Calculated properties

monoclinic Cu₂CoRhAl₇ (space group C2) was studied in DFT (PBEsol), where its formation energy equals -0.40 eV/atom.

Co3B (space group I-42m) was studied in HSE06 hybrid DFT (remark: doubtful: it includes the strain energy of another functional's geometry), where its formation energy equals -0.13 eV/atom.

Measurements on Ga7Te10 (R32) find a formation enthalpy of -958 kJ/mol (relying on a tabulated enthalpy of Ga₂Te₃, at 298 K, by the electromotive force method). rhombohedral Ga₇Te₁₀ (space group R32) was studied in HSE06 hybrid DFT, where its formation energy equals -0.43 eV/atom.

A freestanding sheet of trigonal MgI₂ (magnesium diiodide) (space group P3m1) (1 layer) was studied in r²SCAN+D3(BJ)+SOC, where its formation energy equals -1.40 eV/atom.

Within TM, orthorhombic Sc₂Ga₃AlN₆ (space group Cmmm) (remark: doubtful: it includes the strain energy of another functional's geometry) is found to have a formation energy of -0.87 eV/atom.

Within r2SCAN meta-GGA, tetragonal Hf₃Mn₂Fe (space group P4/mmm) (remark: doubtful: it includes the strain energy of another functional's geometry) is found to have a formation energy of -0.05 eV/atom.

Within HSE06 hybrid DFT, tetragonal Ta₃Cr (space group P4/mmm) (remark: doubtful: it includes the strain energy of another functional's geometry) is found to have a formation energy of 0.23 eV/atom.

Within DFT-LDA, a freestanding sheet of monoclinic ordered PdSe₀.₅S₁.₅ (space group Pc) (1 layer) (remark: doubtful: it includes the strain energy of another functional's geometry) is found to have a formation energy of -0.32 eV/atom.

Within HSE06 hybrid DFT, monoclinic TaTiNb₂₂ (space group C2/m) (remark: doubtful: it includes the strain energy of another functional's geometry) is found to have a formation energy of 0.01 eV/atom.

rhombohedral MgCoO₃ (space group R-3) was studied in r²SCAN+rVV10 (remark: doubtful: it includes the strain energy of another functional's geometry), where its formation energy equals -1.89 eV/atom.

Cs2NiH4 (space group I4/mmm) was studied in DFT (PBEsol), where its formation energy equals -0.21 eV/atom.

In experiments on Mg2Cu (Fddd), the formation enthalpy is -29 kJ/mol (by calorimetry). Within DFT (PBEsol), Mg2Cu (space group Fddd) is found to have a formation energy of -0.10 eV/atom.

A freestanding sheet of monoclinic In₂Sb₄Se₄Te₅ (space group Cm) (1 layer) was studied in r²SCAN+D3(BJ)-ATM, where its formation energy equals -0.23 eV/atom.

In4Hf3O12 (space group P1) was studied in r²SCAN+rVV10 (remark: doubtful: it includes the strain energy of another functional's geometry), where its formation energy equals -2.86 eV/atom.

Within DFT-LDA, monoclinic RbAgInCl₆ (space group C2) (remark: doubtful: it includes the strain energy of another functional's geometry) is found to have a formation energy of -1.29 eV/atom.

K2CdSnS4 (space group C2) was studied in r2SCAN meta-GGA, where its formation energy equals -1.04 eV/atom.

Within r²SCAN+D3(BJ), a sheet of SnHgSe2 (space group R3m) (1 layer) is found to have a formation energy of -0.13 eV/atom.

Within PET-OMat-S (machine-learned potential), PdNiGeSi (space group Pmc21) is found to have a formation energy of -0.41 eV/atom.

Within DFT-LDA, a freestanding sheet of monoclinic Cu₂Sb₂Se₅ (space group C2/m) (1 layer) (remark: doubtful: it includes the strain energy of another functional's geometry) is found to have a formation energy of 0.02 eV/atom.

Experimentally, WO3 (P21/c) has a formation enthalpy of -201.45 kcal/mol (298 K, yellow form). Within vdW-DF2, hexagonal tungstia (space group P6/mmm) (remark: doubtful: it includes the strain energy of another functional's geometry) is found to have a formation energy of -2.43 eV/atom.

Within r2SCAN meta-GGA, Ru2Co (space group P-3m1) (remark: doubtful) is found to have a formation energy of 0.21 eV/atom.

In the lab, BaTiO3 (P4mm) shows a formation enthalpy of -1653 kJ/mol (298 K). BaTiO3 (space group C2221) was studied in HSE06 hybrid DFT (remark: doubtful: it includes the strain energy of another functional's geometry), where its formation energy equals -3.28 eV/atom.

Within DFT-LDA, monoclinic Ga₂SeSTe (space group Cc) is found to have a formation energy of -0.55 eV/atom.

tetragonal Ti₄TaFe₅ (space group P4/mmm) was studied in DFT (PBEsol), where its formation energy equals -0.41 eV/atom.

BaSi4O9 (space group P-6c2) was studied in DFT-LDA (remark: doubtful: it includes the strain energy of another functional's geometry), where its formation energy equals -3.25 eV/atom.

Within DFT-LDA, thortveitite-type dimagnesium diphosphate (remark: doubtful: it includes the strain energy of another functional's geometry) is found to have a formation energy of -2.85 eV/atom.

Within r2SCAN meta-GGA, triclinic Zn₄Cd₆SeSTe₈ (space group P1) (remark: doubtful: it includes the strain energy of another functional's geometry) is found to have a formation energy of -0.59 eV/atom.

Within DFT (PBEsol), orthorhombic Cs₂PtI₂Br₂ (space group Pmm2) is found to have a formation energy of -1.21 eV/atom.

Within HSE06 hybrid DFT, YPd5Al2 (space group I4/mmm) (remark: doubtful: it includes the strain energy of another functional's geometry) is found to have a formation energy of -1.14 eV/atom.

tetragonal Sc₂HfRu₃ (space group P4/mmm) was studied in DFT (PBEsol), where its formation energy equals -0.62 eV/atom.

monoclinic Pd₈Cd₅Au₃Bi₂ (space group Cm) was studied in HSE06 hybrid DFT (remark: doubtful: it includes the strain energy of another functional's geometry), where its formation energy equals -0.36 eV/atom.

tetragonal Sc₄AsSe₄ (space group I4/m) was studied in r2SCAN meta-GGA, where its formation energy equals -1.83 eV/atom.